First-principles data

PBE+D3(BJ) predicts that the (110) surface of SrAg2 (Imma) (4.1 Å film) has a WF of 2.98 eV. SevenNet-0 (machine-learned potential) gives an Ag dopant on a Cu site in Al₇CuLa₂ (P4mm, #99) (substitution level 1/4) a substitution energy of 0.27 eV. DFT (LDA) predicts that Sr3CaZn2W2O12 (P1) has a Sr₂ZnWO₆–Ca₂ZnWO₆ mixing energy (P21/c endmembers as reference) of 8.774 meV per atom. PBE+rVV10L gives a (100) thin film of MoSi₂Ti (~8 Å thick, indexed on the ordered crystal's axes, outermost Ti replaced by Zr) a WF of 3.92 eV. DFT-r2SCAN gives a neutral C vacancy (site 1 of 3) in Ta4C3 (R3m) (28-atom cell) an electronic density of states near the Fermi level (within about 0.4 eV) of 0.369 states/eV per atom. DFT (LDA) predicts that the (110) surface of InPbTe2 (P4/mmm) (9.5 Å film) has a WF of 4.63 eV. DFT-PBE gives the (11-20) surface of wurtzite SiGe (P63mc) (7.9 Å film, hydrogen-capped) an ionization energy of 4.81 eV. DFT-PBE predicts that AlNi (R3̄m, #166) has a lattice parameter a of 2.732 Å, a c of 11.70 Å, a D_calc of 5.643 g/cm^3, a nearest-neighbor distance averaged over all atoms of 2.508 Å and a shortest interatomic distance d_min of 2.508 Å. In experiments on AlNi (Pm-3m), the density is 5.9 g/cm³ (298 K). PET-MAD-S 1.6 (machine-learned potential) gives NbMo (Cmmm) a formation enthalpy of -0.04 eV/atom. DFT (LDA) predicts that a B dopant on a Si site (site 1 of 5) in GeSi₉ (Cm, #8) (substitution level 1/27) (remark: doubtful: the k-points may have missed a band edge, or a crossing of bands) has a calculated max. energy gap near EF of 0.334 eV and a calculated highest occupied to lowest unoccupied eigenvalue gap of 0.000 eV. PBE+D4 gives a neutral Ga-site vacancy in Al₃GaO₆ (R3, #146) (40-atom host supercell) a total magnetization of the cell of 3 μ_B and a highest spin magnetic moment among all atomic sites of 0.552 μ_B. MACE-MPA-0 (machine-learned potential) predicts that delta-H₂Ti has a volume of 7.1 Å³ per atom. In experiments on H2Ti (Fm-3m), the volume is 7.25 Å³/atom (diffraction). PBE+D4 gives the (112̄0) surface of wurtzite AsGa (P6₃mc, #186) (12.0 Å slab) an ionization energy of 4.99 eV. Experimentally, AsGa (F-43m) has an ionisation energy of 5.5 eV (sum of gap and electron affinity). DFT (LDA) gives neutral antisite Ga on the P sublattice (next to 2 Al, 1 Ga and 1 In) in AlGa₂In₂P₅ (Cm, #8) (30-atom host supercell) (remark: doubtful) a total magnetization of the cell of 0.000 μ_B. DFT-PBE gives a neutral H interstitial in alpha-Zn3P2 (P42/nmc) (40-atom cell) a maximum atomic displacement in the host lattice of 0.749 Å. DFT-PBE gives a neutral Zn-site vacancy (site 5 of 5) in S₄SeZn₅ (Cm, #8) (30-atom host supercell) (remark: doubtful) a total magnetization of the cell of 0.459 μ_B and a highest spin magnetic moment among all atomic sites of 0.052 μ_B. PBE+D3(BJ) gives a neutral Hf vacancy in HfSnS4 (P-3m1) (24-atom cell) an average outward displacement of the defect's nearest neighbors of -0.019 Å and a maximum atomic displacement in the host lattice of 0.065 Å. DFT-r2SCAN gives a nanosheet of MoSeTe (Pmn2₁, #31) (layer count 1) (remark: doubtful: it includes the strain energy of another functional's geometry) a formation enthalpy of -0.46 eV/atom. DFT-PBEsol gives a Sb dopant on a Se site in cadmoselite (CdSe) (5.56% Sb doping) a calculated highest occupied to lowest unoccupied eigenvalue gap of 0.000 eV. DFT-PBE predicts that the (001) surface of alpha-MnS (Fm3̄m, #225) (20.4 Å slab) (remark: not the ground state) has a surface energy of 0.32 J/m2. optB88-vdW predicts that MgMn (Pm3̄m, #221) has an electronic density of states near the Fermi level (within about 0.4 eV) of 0.964 states/eV per atom and a highest spin magnetic moment among all atomic sites of 3.555 μ_B. DFT-PBE gives CoIrNiRuSi₈ (Pmm2, #25) an electronic density of states near the Fermi level (within about 0.4 eV) of 0.357 states/eV per atom. DFT-r2SCAN predicts that the (110) surface of RuFe2Ni (P4/mmm) (6.3 Å film) (remark: doubtful: it includes the strain energy of another functional's geometry) has a surface energy of 2.19 J/m2. DFT-PBE predicts that the (11-20) surface of alpha-GeTe (R3m) (8.4 Å film) has an ionization energy of 4.75 eV.